{"formula": "FeGa₃O₆", "sg": "P6̄m2", "xc": "PBE0", "formation energy [eV/atom]": -1.82}
{"formula": "CuVO₄", "sg": "P2₁/m", "xc": "r2SCAN+U", "largest atomic moment [μB]": 0.99, "magnetisation [T]": 0.00, "lead of parallel spins over the best other order [meV per magnetic atom]": -3.7}
{"formula": "Co₂RuO₄", "sg": "Imm2", "xc": "r2SCAN", "calculated least direct gap [eV]": 0.41}
{"formula": "NaTiHg", "sg": "P2₁/m", "xc": "r2SCAN", "magnetic moment [μB/atom]": 0.00}
{"formula": "Zr₆SnSi₂", "sg": "P4/mbm", "xc": "r2SCAN", "calculated band gap [eV]": 0.00}
{"formula": "Cu₂RhTiO₆", "sg": "Pnn2", "xc": "r2SCAN", "remark": "the magnetic order is undecided", "magnetic moment [μB/atom]": 0.00}
{"formula": "GaSn2Sb", "sg": "Pmn21", "xc": "r2SCAN+rVV10", "magnetic moment [μB/atom]": 0.00}
{"formula": "SrCuS2O6", "sg": "P-1", "xc": "r2SCAN", "formation energy [eV/atom]": -1.78}
{"formula": "GaAl3O6", "sg": "Cm", "xc": "r2SCAN", "density [g/cm³]": 4.26, "energy above competing phases [meV/atom]": 17, "cohesive energy [eV/atom]": 6.05}
{"formula": "Y₄O₅", "sg": "C2/m", "xc": "r2SCAN", "volume [Å³/atom]": 15.3}
{"formula": "MoF₄", "sg": "C2/c", "xc": "r2SCAN+U+rVV10", "formation energy [eV/atom]": -2.67}
{"formula": "Cu20Fe2O13", "sg": "C2", "xc": "HSE06", "volume [Å³/atom]": 13.5}
{"formula": "Cu₃O₄", "sg": "P1̄", "xc": "r2SCAN+DMFT at 600 K", "magnetic ions' share of the states at the poorer edge of the gap by DMFT, taken as 0 if there is no gap or a wide band sets it [%]": 0.00}
{"formula": "FeCN₃H₆S₂", "sg": "P2₁/c", "xc": "r2SCAN+rVV10", "calculated band gap [eV]": 1.50}
{"formula": "Cu2RhIrRe2S8", "sg": "P-1", "xc": "HSE06", "calculated band gap [eV]": 1.40}
{"formula": "YMn₃C", "sg": "Pm3̄m", "xc": "r2SCAN", "magnetic moment [μB/atom]": 0.00}
{"formula": "defect chalcopyrite ZnGa₂Se₄ (100)", "sg": "I4̄", "xc": "r2SCAN+rVV10", "surface energy [J/m2]": 0.66}
{"formula": "NiScSe", "sg": "P4/nmm", "xc": "r2SCAN+rVV10", "largest atomic moment [μB]": 0.70, "magnetisation [T]": 0.00, "lead of parallel spins over the best other order [meV per magnetic atom]": -65.3}
{"formula": "GaAlO3", "sg": "P63/mmc", "xc": "r2SCAN", "calculated least direct gap [eV]": 4.01, "experiment": "GaAlO3 (alloy, R-3c): band gap = 6.45 eV (film, XPS energy-loss onset)"}
{"formula": "CoBe₃", "sg": "Fm3̄m", "xc": "r2SCAN", "volume [Å³/atom]": 8.2}
{"formula": "CrSeI", "sg": "P3m1", "xc": "r2SCAN+rVV10", "remark": "the magnetic order is undecided", "lead of parallel spins over the best other order [meV per magnetic atom]": 1}
{"formula": "Sr8Fe3Ga4CrP4O12", "sg": "P-42m", "xc": "r2SCAN", "density [g/cm³]": 5.27, "energy above competing phases [meV/atom]": 96, "cohesive energy [eV/atom]": 4.94, "states at Fermi level [per eV per atom]": 0.05}
{"formula": "Zr₃Ta₁₄Mn₁₃", "sg": "P4/mmm", "xc": "r2SCAN, harmonic", "lowest optical phonon at Γ (negative if imaginary) by r2SCAN [cm⁻¹]": -60, "highest phonon at Γ without the LO shift by r2SCAN [cm⁻¹]": 314, "lowest phonon among the waves that double the cell (negative if imaginary) by r2SCAN [cm⁻¹]": -60, "most imaginary phonon (negative, or 0 if there is none) by r2SCAN [cm⁻¹]": -64, "top of the phonon spectrum by r2SCAN [cm⁻¹]": 314}
{"formula": "RbDy₂AlO₅", "sg": "P2₁/c", "xc": "r2SCAN", "remark": "4f moments left out", "magnetic moment [μB/atom]": 0.00}
{"formula": "BaAg₄O₃", "sg": "P1", "xc": "r2SCAN", "volume [Å³/atom]": 17.0}
{"formula": "Bi₂Se₃", "sg": "P2₁/c", "xc": "r2SCAN+rVV10", "magnetic moment [μB/atom]": 0.00}
{"formula": "V₂CrH₆", "sg": "Immm", "xc": "r2SCAN", "density [g/cm³]": 4.53, "energy above competing phases [meV/atom]": -6, "cohesive energy [eV/atom]": 3.19, "states at Fermi level [per eV per atom]": 0.30}
{"formula": "BiS", "sg": "P-3m1", "xc": "optB86b-vdW", "volume [Å³/atom]": 27.4}
{"formula": "ThCu₅Sb₃", "sg": "P2₁/m", "xc": "r2SCAN+rVV10", "density [g/cm³]": 8.94, "energy above competing phases [meV/atom]": 110, "cohesive energy [eV/atom]": 4.15, "states at Fermi level [per eV per atom]": 0.34}
{"formula": "Sr₃AuPO₂", "sg": "P4mm", "xc": "r2SCAN", "magnetic moment [μB/atom]": 0.00}
{"formula": "SrMn2GaAsO3", "sg": "I4mm", "case": "(213) surface", "xc": "r2SCAN", "surface energy [J/m2]": 0.91}
{"formula": "Mn₃Ga₃C", "sg": "Pbcm", "xc": "PBEsol", "magnetic moment [μB/atom]": 0.01}